First-principles data

Q: What does HSE06+D3 give for orthorhombic carbon disulfide (CS$_2$) (space group Cmce) (at 1.5 GPa) (remark: without LO-TO splitting)?
A: The highest-frequency Γ mode without LO–TO splitting is 1596 cm⁻¹.
When CS2 (Cmce) at ambient pressure is measured, the highest zone-centre phonon is 1530 cm⁻¹ (ATR infrared).

Q: What does HSE06 give for rock-salt ScSe (space group Fm-3m) (+1.5% biaxial strain in the (110) plane, other dimensions held)?
A: The electronic DOS in a window of about ±0.2 eV centered on the Fermi energy is 0.500 states/eV per atom, the average Fermi velocity is 8.064 10⁵ m/s, the strain energy E$_s$ is 5.865 meV per atom and the mean in-plane stress (negative in compression) is 2.897 GPa.